| formula | symmetry | case | functional | remark | result | experiment |
|---|---|---|---|---|---|---|
| GeSi2O6 | C2 | - | rigid-ion Morse (force field) | - | average volume per atom 14 A^3/atom | - |
| tetragonal GdNi₂Si₂ | I4/mmm | - | DFT-PBEsol | - | computed Eg 0.0 eV | - |
| tetragonal CoFe₃ | P4/mmm | +0.75% biaxial strain in the (001) plane | DFT (LDA) | - | magnetic moment 2.2 μB per atom | unstrained CoFe3 (phase not stated): saturation moment per atom = 2.5 μB (approximate peak value of Fe-Co alloys near this composition) |
| hexagonal Nb₂Ni₃Ga | P6₃/mmc | - | DFT-PBE | - | ΔEf -0.3 eV per atom | - |
| half-Heusler MnPtSn | F-43m | +2% biaxial strain in the (111) plane | WC | - | average DOS within approximately ±0.2 eV of the Fermi level 0.621 states/eV per atom; ⟨vF⟩ 5.075 10⁵ m/s; spin polarization P close to the Fermi level -20.73 %; largest single-site spin moment (m_max) 3.572 μB; E_strain 6.572 meV atom⁻¹; mean in-plane stress (negative in compression) 2.790 GPa | unstrained MnPtSn (cubic half-Heusler, F-43m): ordered moment = 3.52 μB (for Mn, 2 K, powder neutron diffraction) |
| 2H-CuGaO₂ | - | - | DFT (LDA) | without LO-TO splitting | highest optical phonon frequency at Γ 786 cm^-1 | CuGaO2 (rhombohedral delafossite, R-3m): highest zone-centre phonon = 729 cm⁻¹ (Raman spectroscopy) |
| orthorhombic WAg | Cmmm | - | RPBE | - | average volume per atom 17 A^3/atom | - |
| MoSi2-type Hf₂Cu | - | on the lattice of Hf2Pd | DFT-PBE | without LO-TO splitting | highest optical phonon frequency at Γ 152 cm^-1 | - |